DFT results

formula & space group & method & remark & highest-frequency Γ mode without LO–TO splitting [cm-1] & measured \\
\hline
Ag2 Ba1 S3 Se1 Si1 & Cm, #8 & r2SCAN meta-GGA & without LO-TO splitting & 513 & - \\
Al1 Sb1 & P4$_2$/mnm, #136 & r2SCAN+rVV10 & without LO-TO splitting & 334 & Al1 Sb1 (F-43m): highest zone-centre phonon 319 cm⁻¹ (infrared reststrahlen reflectivity) \\
MgGeF6 & R-3 & r2SCAN meta-GGA & without LO-TO splitting & 673 & - \\
wolframite-type ScTaO$_4$ & - & r2SCAN meta-GGA & without LO-TO splitting & 831 & - \\
HfSnSe4 & C2/m & r2SCAN+rVV10 & without LO-TO splitting & 236 & - \\
Ba1 O3 Sr2 & Immm, #71 & r2SCAN meta-GGA & without LO-TO splitting & 352 & - \\
Na$_4$Ga$_3$Si$_3$O$_{12}$Cl sodalite & - & r2SCAN meta-GGA & without LO-TO splitting & 1050 & - \\
Ba1 Co1 O8 Te2 & C2/m, #12 & r2SCAN+U & has imaginary modes; without LO-TO splitting & 819 & - \\